NiGa2S4 (P-3m1), two-dimensional (2D) nanosheet, 1 ML
functional: PET-OMat-S (machine-learned potential)
remark: doubtful: it includes the strain energy of another functional's geometry
ΔHf: -0.54 eV atom⁻¹

IrRhZnGe (110) (F-43m), 6.5 Å thick film
functional: PET-OMat-S (machine-learned potential)
surface energy per unit area: 1.07 J m⁻²

NaFeO2 (R-3m)
functional: RPBE
calculated E_gap: 0.00 eV

In (Im-3m), (111) surface, 8.8 Å film
functional: PBE
remark: doubtful
N(E) within ~0.2 eV of EF: 0.427 states/eV per atom

wurtzite CdS (10-10), 10.9 Å thick film
functional: HSE06@PBE
electron affinity: 4.31 eV
experiment: CdS (P63mc): electron affinity = 4.8 eV (single crystal, photoemission)

CdI2-type PtSe2
functional: PBE
N(E) within ~0.2 eV of EF: 0.229 states/eV per atom

MoCoSi (F-43m), (110) surface, 9.8 Å film
functional: PBE
surface energy per unit area: 1.84 J m⁻²

MgGeN2 (R-3m), S_N defect, 1-in-14 replacement
functional: PBEsol
calculated maximum gap around the Fermi energy: 1.675 eV
calculated gap between the highest occupied and lowest unoccupied levels: 0.000 eV
experiment: MgGeN2 (Pna21): band gap = 4.28 eV (film, optical transmittance)

TiCuAl3 (P3m1), (11-20) surface, 4.2 Å film
functional: PBE
N(E) within ~0.2 eV of EF: 0.758 states/eV per atom

ordered Sn0.1Ge0.1Si0.8C (Pm)
functional: GFN1-xTB (tight binding)
compression modulus: 197 GPa

Al2CTe (11-20) (R3m), 9.0 Å thick film
functional: LDA
electron affinity: 4.04 eV

ordered Sr0.5Ca0.5TiO3 (P4/mmm)
functional: SevenNet-0+D3(BJ) (machine-learned potential)
cell volume per atom: 11.8 Å³/atom

YBi2O4Br (P4/mmm), S_Br defect, 1-in-4 replacement
functional: r2SCAN
substitution energy E_sub: 2.70 eV

Te5Se (P2)
functional: PBE+D3
remark: doubtful: the gap is so narrow that the bands may be crossed or inverted
calculated direct band gap: 0.149 eV

PbSiGe2 (11-20) (P3m1), 6.3 Å thick film
functional: r2SCAN
remark: doubtful: it includes the strain energy of another functional's geometry
surface energy per unit area: 0.75 J m⁻²

Mg3Mn2O5 (C2/m), Mn_Mg× defect (site 2 of 2), 30 atoms/cell
functional: PBE
remark: not the ground state
M_tot per cell: 35 Bohr magnetons
maximum spin magnetic moment on a single atom: 4.827 Bohr magnetons

Sc2CuAg (Fm-3m)
functional: PET-OMat-S (machine-learned potential)
ΔHf: -0.26 eV atom⁻¹

Hg4TiGeSe8 (C2)
functional: PBE0
remark: doubtful: it includes the strain energy of another functional's geometry
energy relative to the composition-weighted average of Hg2GeSe4 and Hg2TiSe4 in their I-4 forms: 0.642 meV atom⁻¹

NbW2 (100) (Fmmm), 4.8 Å thick film
functional: PBE
surface energy per unit area: 3.42 J m⁻²

ordered Al0.5Ga0.5N (P3m1), v_Ga× defect (site 1 of 2), 32-atom supercell, referenced to the pure elements
functional: SevenNet-l3i5 (machine-learned potential)
E_f: 7.18 eV

galena (PbS) (Fm-3m), (001) surface, 9.0 Å film
functional: PBE
ionization potential: 4.49 eV
experiment: PbS (Fm-3m): ionisation energy = 5 eV (photoemission threshold)

GeBi2Te4, Ti_Bi defect (site 2 of 2) in a sheet, 1-in-8 replacement
functional: r2SCAN
remark: doubtful
M_tot per cell: 1 Bohr magnetons

InGaAlAs3 (11-20) (P3m1), 6.2 Å thick film
functional: HSE06@PBE
calculated direct band gap: 1.315 eV

ordered In0.5Ga0.5Te0.75Se0.25, two-dimensional (2D) nanosheet
functional: HSE06
calculated E_gap: 2.36 eV

ordered Na0.5Li0.5Ta0.5Nb0.5O3 (R3)
functional: PBEsol
elastic stiffness constant C33: 228.2 GPa
elastic stiffness constant C44: 63.05 GPa
frequency of the highest optical mode at Γ in the computed cell: 908.4 cm⁻¹
energy relative to the composition-weighted average of NaLiNb2O6 and NaLiTa2O6 in their R3 forms: 1.700 meV atom⁻¹
isotropic Poisson ratio (VRH): 0.250
vL (polycrystal): 5.992 km/s

AuCuSb (010) (Pmm2), 14.7 Å thick film
functional: PBEsol
mean nearest-neighbour (NN) spacing: 2.641 Å
film thickness measured between the outermost atomic centers: 12.67 Å
closest atom–atom distance: 2.571 Å

Pt (Fm-3m), v_Pt× defect, 27-atom supercell, referenced to the pure elements
functional: PBE
E_f: 0.70 eV
experiment: Pt (fcc, Fm-3m): vacancy formation energy = 1.51 eV (monovacancy, quenching)

spinel CdAl2O4 (Fd-3m)
functional: HSE06
calculated E_gap: 4.48 eV

LiCd (P4/mmm)
functional: LDA
cell volume per atom: 16.3 Å³/atom

W5Mo2 (C2/m), (001) surface, 5.3 Å film
functional: PBE
surface energy per unit area: 3.39 J m⁻²

TiSi4C5 (R3m), v_Si× defect (site 1 of 4), 40 atoms/cell
functional: r2SCAN
calculated maximum gap around the Fermi energy: 0.862 eV
calculated gap between the highest occupied and lowest unoccupied levels: 0.862 eV

HfSn2S4Se2 (Cm)
functional: PBE+D3(BJ)
harmonic mean of the directional hole effective masses: 0.521 m₀